Simulation summary

Cs3Au2I (P4/mmm) by DFT-PBEsol => Debye temperature from elastic wave velocities 109.9 K
WCl3Br (C2/m, #12), under 1.5 GPa by HSE06+D3 => V/N 23.6 Å³/atom
rutile magnesium fluoride (P42/mnm, #136), under biaxial strain of +3% in the (110) plane by QSGW => computed Eg (direct) 13.45 eV; vs measured: unstrained MgF2 (P42/mnm): band gap 12.4 eV (reflectance)
W5V3 (Cmmm) by v2-sregTM => optical reflectivity at a wavelength of 589 nm 58.42 %, real refractive index (589 nm) 3.520, real refractive index (193 nm) 0.977, extinction coefficient κ (λ = 193 nm) 3.163
AlFe2Sc2 (Immm, #71) by PBEsol+SOC => total magnetic moment per atom 0.36 μ_B/atom
AlCoIrMn (P4/nmm, #129), ε = +2.4% along [001], all other strain components zero by DFT-PBEsol => computed energy gap 0.00 eV
SrMgZnSi2 (P42/mmc) by DFT (LDA) => E_f -0.35 eV/atom
ZnMg2Sb2 (P3m1, #156) by hybrid DFT (HSE06) (remark: doubtful) => computed Eg (direct) 1.202 eV